Computed values

At the DFT (PBEsol) level, Ir7Ag (space group Fmm2) shows a volume of 14.4 Å³ per atom.
At the HSE06 hybrid DFT level, InS (indium sulfide) (space group #58) (+4.5% shear strain between [010] and [001]) shows a calculated band gap of 2.21 eV. Experimentally, unstrained InS (β, orthorhombic, Pnnm) has a band gap of 2.07 eV (indirect).
At the r2SCAN meta-GGA level, C$_{4}$NNb$_{5}$ (space group #166) shows a density of states within about 0.2 eV of the Fermi level of 0.372 states/eV per atom.
According to HSE06 hybrid DFT, Al$_{4}$ZrTi$_{2}$O$_{12}$ (aluminum zirconium titanium oxide) (space group #148) (-3% uniaxial strain along [11-20]) has a calculated band gap of 4.81 eV.
At the DFT (PBEsol) level, In$_{2}$SnS$_{5}$ (indium tin sulfide) (space group #1) shows a mean electron mass of 0.24 electron masses.
According to HSE06 hybrid DFT, hexagonal Re$_{2}$U has a density of states within about 0.4 eV of the Fermi level of 1.180 states/eV per atom.
At the DD-r2SCANH level, ScAgV$_{2}$O$_{7}$ (scandium silver vanadium oxide) (space group #5) shows a calculated band gap of 4.04 eV.
At the LAK level, Sc$_{2}$FeGa$_{4}$Ge$_{2}$ (scandium iron gallium germanide) (space group #139) shows a density of states within about 0.2 eV of the Fermi level of 0.338 states/eV per atom.
At the B3PW91 level, SrCa$_{2}$In$_{2}$As$_{4}$ (strontium calcium indium arsenide) (space group #1) (Cm order) (remark: doubtful: it includes the strain energy of another functional's geometry) shows an energy relative to the C2/m order of 18.47 meV/atom.
According to DFT (PBEsol), CsUF$_{6}$ (cesium uranium fluoride) (space group #148) has a lattice constant a of 8.039 Å, a lattice constant c of 8.307 Å, a density of 5.196 g/cm³ and a mean distance to the nearest neighbour of 2.201 Å. Experimentally, CsUF6 (R-3) has a = 8.028 Å (powder X-ray diffraction).
According to DFT-LDA, ZnP$_{2}$ (zinc phosphide) (space group #160) (-1% biaxial strain in the (11-20) plane) has a density of states within about 0.2 eV of the Fermi level of 0.317 states/eV per atom, a mean Fermi velocity of 9.505 10⁵ m/s, an energy relative to the unstrained cell of 1.758 meV/atom and a mean in-plane stress, positive in tension of -1.912 GPa.
At the HSE06 hybrid DFT level, ScPtAu2 (space group P4/mmm) (on the lattice of ScPtPd2) shows a calculated band gap of 0.00 eV.